Calculations on Cu substituting for Mg in MgAgCl3 [P-31m] (1 in 6) with OFR2 (remark: doubtful: it includes the strain energy of another functional's geometry) yield a substitutional energy of 4.28 eV.
With DFT-PBEsol, we obtain for the (11-20) surface of Sc4PtNi3 [R-3m] (11.2 Å film) a theoretical electronic band gap of 0.00 eV.
Calculations on a neutral Nb vacancy in NbWIr2 [Pmmm] (32-atom cell, from the pure elements) with PET-MAD-S 1.6 (machine-learned potential) yield a formation enthalpy of 3.03 eV.
Measurements on GaTe0.5Se0.5 (alloy, monoclinic, C2/m) find a band gap of 1.8 eV (nanostructure, photoluminescence). Calculations on a 2D sheet of ordered GaTe0.5Se0.5 [P3m1] (3 monolayers) with PBEsol+D3(BJ) yield a theoretical electronic band gap of 0.69 eV.
With rVV10, we obtain for a 2D sheet of Ga2 I6 Sn1 [R3] (2 monolayers) (remark: doubtful) an electron effective mass of 0.32 mₑ.
In the lab, F3 Fe1 K1 (Pm-3m) shows an ordered moment of 4.42 μB (for Fe). With DFT (LDA), we obtain for F3 Fe1 K1 [Pm-3m] an electronic density of states near the Fermi level (within about 0.4 eV) of 0.640 states/eV per atom, an electron spin polarization in an energy window around EF of -100 % and a maximum site-projected spin moment of 3.803 μB.
Calculations on Mg1 Pb7 S4 Se4 [Cm] with DFT-r2SCAN yield a cell volume per atom of 27.1 Å³/atom.
With optB88-vdW, we obtain for a 2D sheet of As1 Cd1 I1 Sr1 [R-3m] (layer number N = 1) an electron effective mass of 0.08 mₑ.
With SevenNet-l3i5 (machine-learned potential), we obtain for Ba2 Bi1 Hg2 K2 Sb1 [P-4m2] a cell volume per atom of 38.7 Å³/atom.
Calculations on Ag2 Au7 [P-31m] with PBEsol+SOC yield a theoretical electronic band gap of 0.00 eV.
With DFT (LDA), we obtain for the neutral In self-interstitial in In2 N1 P1 [Pmm2] (relative to the pure elements, supercell of 24 atoms) (remark: doubtful: it includes the strain energy of another functional's geometry) a formation enthalpy of 2.58 eV.
Calculations on S substituting for Se (4-fold site) in Chevrel-phase Mo6BiSe8 (1 out of 16) with DFT-r2SCAN (remark: doubtful: the cells may differ in a second way, such as a distortion that only some of them made, so their differences needn't come from the stated change) yield a substitutional energy of -0.33 eV.
With DFT-PBEsol, we obtain for LaLuO3 [R-3] a bulk elastic modulus of 131 GPa.
Calculations on neutral Ag on the Mg site in Ag1 Mg2 Y1 [Cmcm] (relative to the pure elements, supercell of 32 atoms) with MACE-MPA-0 (machine-learned potential) yield a formation enthalpy of -0.08 eV.
Calculations on Au substituting for Be in BeH2O2 [P212121] (1 in 8) with DFT-HSE06 (remark: doubtful: it includes the strain energy of another functional's geometry) yield a substitutional energy of 8.46 eV.
With DFT-HSE06, we obtain for Rh4 Sm3 Y1 [Im-3m] an electronic density of states near the Fermi level (within about 0.4 eV) of 1.098 states/eV per atom, an electron spin polarization in an energy window around EF of 65.76 %, a maximum site-projected spin moment of 5.681 μB and a formation energy referenced to the Pm-3m phases of SmRh and YRh of 2.582 meV per atom.